ordered Sn₀.₅Si₀.₅O₂ (space group F-43m) / PBE0@PBE / calculated band gap: 5.46 eV
silica (SiO₂) (space group C2/c) / GLLB-SC / calculated band gap: 10.01 eV [experiment: SiO2 (amorphous, fused silica): band gap 9.0 eV (298 K)]
rock-salt silver chloride / GW (G₀W₀@PBEsol) / calculated band gap: 2.10 eV [experiment: band gap 3.29 eV (indirect)]
HfO₆Pb₂Ti (space group P4mm) / DFT (PBE) / calculated band gap: 2.46 eV
ordered Hf₀.₈Zr₀.₂N (space group R-3m), biaxially strained by +3% in the (010) plane, cell otherwise fixed / DFT (PBE) / calculated band gap: 0.00 eV
GaAlBi2 (space group R3m) / HSE06 hybrid DFT / calculated band gap: 0.00 eV
FeSi-type ruthenium monosilicide / HSE06 hybrid DFT (remark: doubtful: the step to a band edge, which was taken from another method's bands, may not hold here) / calculated band gap: 0.59 eV [experiment: band gap 0.31 eV (activated resistivity)]
HfSe₃TeTi, 2D slab / DFT (PBEsol) / calculated band gap: 0.00 eV
MoS₂Se₂W (space group P-6m2) / GW (G₀W₀@PBE) / calculated band gap: 1.12 eV [experiment: MoS2Se2W (alloy, P63/mmc): optical gap 1.74 eV (nanostructure, UV-Vis absorbance)]
HfO₄Sn (space group Pnc2) / PBE0@PBE / calculated band gap: 5.52 eV
ordered Na₀.₇₅Rb₀.₂₅F (space group Pm-3m) / HSE06@PBE / calculated band gap: 6.75 eV
ordered Sb₂Se₁.₅Te₁.₅, 2D slab, uniaxially strained by +2.25% along a shortest lattice vector, transverse dimensions unchanged / HSE06@PBE / calculated band gap: 0.84 eV